{"compound": "Fe2PtNi9", "space_group": "P4/mmm", "system": "under biaxial strain of +4.5% in the (100) plane", "method": "MACE-MPA-0 (machine-learned potential)", "cell volume per atom [A^3/atom]": 12}
{"compound": "TiTaNb2Ir8", "space_group": "R3m", "system": "with the lattice vectors of TiTaNb2Co8", "method": "r²SCAN+rVV10", "D(E) averaged from about 0.4 eV below to about 0.4 eV above EF [states/eV per atom]": 0.819}
{"compound": "fcc Ru", "expt.": "Ru (P63/mmc): Poisson's ratio = 0.245 (single crystal, Hill average of measured single-crystal constants), longitudinal speed of sound = 6.78 km/s (single crystal, 295 K), Debye temperature = 600 K (0 K); Ru (hcp, P63/mmc): transverse speed of sound = 3740 m/s, or 3.74 km/s", "method": "DFT (PBE)", "stiffness matrix element C44 [GPa]": 240.4, "Poisson's ratio νH in the Hill approximation": 0.252, "longitudinal sound velocity vl (polycrystalline) [km s⁻¹]": 6.737, "transverse elastic wave velocity in the polycrystal [km s⁻¹]": 3.878, "elastic-constant Debye temperature TD [K]": 534.0}
{"compound": "Pd2GeSi", "space_group": "P21/m", "method": "DFT (PBE)", "D(E) averaged from about 0.2 eV below to about 0.2 eV above EF [states/eV per atom]": 0.281}